Computed values

formula, symmetry, system, method, remark, computed band gap [eV], measured
AlAs8Ga6In, I-42m, -, HSE06@PBE, -, 1.45, -
rhombohedral antimony selenide, R-3m, -, PBE+D3, -, 0.00, Sb2Se3 (Pnma): band gap 1.15 eV
Ag3S2TaTe2, Cmm2, -, DFT-LDA, -, 1.24, -
ordered NbAs0.5P0.5, Cm, "(010) surface, thickness t = 5.1 Å", DFT-LDA, -, 0.00, -
rocksalt magnesium selenide, -, -, HSE, -, 2.61, "MgSe (zinc blende, F-43m): band gap 4.05 eV (300 K)"
AsGa3In3P5, Cm, -, HSE, -, 1.32, -
AuBr, P42/ncm, "sheet, 2 layers", PBE0@PBE, -, 3.34, -
ordered CrP0.5As0.5, Pmn2_1, "(100) surface, thickness t = 7.8 Å", PW91, doubtful, 0.00, -
Ni3Sn, Pmmn, "(100) surface, thickness t = 4.2 Å", r²SCAN, -, 0.00, "bulk Ni3Sn (P63/mmc): band gap 0 eV (metallic, no gap)"
ordered InSe0.5S0.5, R3m, -, DFT-LDA, -, 0.41, -
β-Ge3N4, P63/m, -, PBE0@PBE, -, 3.87, -
Ge2O6Sn, C2, -, HSE, -, 4.42, -
nickel disilicide (NiSi2), I4/mcm, "(100) surface, thickness t = 11.0 Å", GGA-PBE, -, 0.00, -
ordered Cd0.5Zn0.5Te, R3m, "(11-20) surface, thickness t = 6.8 Å", PBE0@PBE, -, 2.96, -
ClMg2P, P-6m2, "(11-20) surface, thickness t = 11.2 Å", r2SCAN+rVV10, -, 1.99, -
Ga2In2SeTe3, Fmm2, -, GGA-PBEsol, -, 0.00, -
cinnabar-type mercury selenide, -, "(10-10) surface, thickness t = 13.5 Å", HSE06@PBE, -, 1.78, bulk HgSe (F-43m): band gap 0.0 eV (zero-gap material)
Ba2Cl3F, Pmc2_1, -, GGA-PBEsol, -, 4.92, -
Ga2AlAsSb2, Imm2, "(010) surface, 8.6 Å film", r2SCAN+rVV10, -, 0.95, -
O4Pb3Sn, I4mm, -, HSE03, -, 1.34, -
Si2CGe, R3m, "(11-20) surface, 5.2 Å film", WC, -, 0.00, -
ordered Ga0.25Al0.75As, R3m, "(11-20) surface, thickness t = 4.0 Å", PBE+D3, -, 1.87, "bulk Ga0.25Al0.75As (alloy, F-43m): band gap 2.0 eV (300 K, indirect, Schottky barrier photoresponse)"
ordered NaCl0.6Br0.4, C2/m, -, HSE06@PBE, -, 5.80, -
AgAu5, -, "slab model of the (110) surface, ~8 Å thick ({210} of the parent cubic lattice)", rev-vdW-DF2, -, 0.00, -